Simulation summary

Task: estimate the HSE06@PBE result for MgZnTe₂ (P4̄m2, No. 115) (+1.6% biaxial strain in the (110) plane).
Answer: calculated minimum direct band gap 2.135 eV

Q: What does DFT (PBE) give for MgHgZn₃Te₅ (R3m, No. 160)?
A: The calculated minimum direct band gap is 0.374 eV.

Q: What does optB88-vdW give for K₂HN (R3m, No. 160)?
A: The calculated minimum direct band gap is 1.050 eV.

Q: What does r2SCAN meta-GGA give for SnSiO₄ (P2₁/c, No. 14) (+2.4% biaxial strain in the (001) plane, other dimensions held)?
A: The calculated minimum direct band gap is 2.438 eV.

Task: estimate the DFT (PBEsol) result for CuAu-ordered GaAlAs₂ (+2% biaxial strain in the (001) plane, other dimensions held).
Answer: calculated minimum direct band gap 0.702 eV

Task: estimate the rSCAN result for YCuTi₂O₆ (Pmn2₁, No. 31).
Answer: calculated minimum direct band gap 1.030 eV

Experimentally, GaAl3N4 (alloy, P63mc) has a band gap of 5.2 eV (film, doped, 295 K, photoluminescence).
Q: What does HSE06@PBE give for GaAl₃N₄ (Pm, No. 6) (+1.5% biaxial strain in the (001) plane)?
A: The calculated minimum direct band gap is 4.681 eV.

Task: estimate the HSE06@PBE result for NaBiHf2O6 (P4mm).
Answer: calculated minimum direct band gap 4.301 eV

Task: estimate the DFT-LDA result for cubic perovskite CsPbI₃.
Answer: calculated minimum direct band gap 1.377 eV

When Sb2SSe2 (alloy, Pnma) is measured, the band gap is 1.25 eV (nanostructure, optical absorption).
Q: What does HSE06 hybrid DFT give for Sb₂SSe₂ (P3m1, No. 156) (at 3 GPa)?
A: The calculated minimum direct band gap is 0.442 eV.

Task: estimate the DFT (PBEsol) result for Rb₂Pd₃Se₄ (Fddd, No. 70) (+1.5% biaxial strain in the (001) plane).
Answer: calculated minimum direct band gap 1.027 eV

Task: estimate the HSE06@PBE result for SiGe (P6̄m2, No. 187) (-1% biaxial strain in the (10-10) plane).
Answer: calculated minimum direct band gap 0.991 eV

In experiments on BaSrTi2O6 (alloy, Pm-3m), the smallest direct gap is 3.96 eV (film, optical transmittance).
Task: estimate the DFT (PBE) result for BaSrTi₂O₆ (Fm3̄m, No. 225) (-4.5% biaxial strain in the (001) plane).
Answer: calculated minimum direct band gap 1.736 eV

Q: What does HSE06 hybrid DFT give for Ga₃AlB₂N₆ (P6̄m2, No. 187)?
A: The calculated minimum direct band gap is 2.777 eV.

As measured, FeSi (P213) at ambient pressure has a smallest direct gap of 0.08 eV (single crystal, 4.2 K, infrared reflectivity and THz spectroscopy).
Q: What does r²SCAN0 give for ε-FeSi (at 16 GPa) (remark: doubtful: the step to a band edge, which was taken from another method's bands, may not hold here)?
A: The calculated minimum direct band gap is 2.388 eV.

Q: What does GW (G0W0 from PBE) give for TiSiC2 (P3m1) (-1% uniaxial strain along [0001])?
A: The calculated minimum direct band gap is 1.781 eV.